DFT results

Crystal, Space group, Method, Atomic volume [A^3/atom], expt.
PbPd2O4, I41/a, GGA-PBE, 13, -
niobium triiodide, Pmmn, r2SCAN+rVV10, 36, -
elpasolite Rb₂NaYF₆, -, r2SCAN0, 17, volume 17.59 Å³/atom (diffraction)
OsReO₄, Cmmm, r²SCAN, 11, -